compound	space group	system	functional	result	observed
zinc-blende mercury selenide	-	-	DFT (r2SCAN)	cell parameter a 6.184 angstrom	a = 6.084 Å (cubic)
orthorhombic F₃OW	No. 63	-	r2SCAN+rVV10	cell parameter a 8.129 angstrom; lattice constant b 5.513 angstrom; c lattice constant 5.497 angstrom; mass per unit volume 6.925 g cm⁻³; mean nearest-neighbor separation 1.892 angstrom; mean interlayer d-spacing 4.064 angstrom	-
tetragonal GaLaRh	No. 129	Zn atom occupying a Ga lattice site, 1 in every 8 substituted	DFT (r2SCAN)	cell parameter a 4.356 angstrom; c lattice constant 7.127 angstrom; average bond length at the dopant site (4 nearest neighbors) 2.590 angstrom; change in cell volume per atom 0.117 %	-
rhombohedral As₃Cd₄Na	No. 166	-	DFT (r2SCAN)	cell parameter a 4.475 angstrom; c lattice constant 33.99 angstrom	a = 4.455, c = 33.681 Å (200 K, diffraction)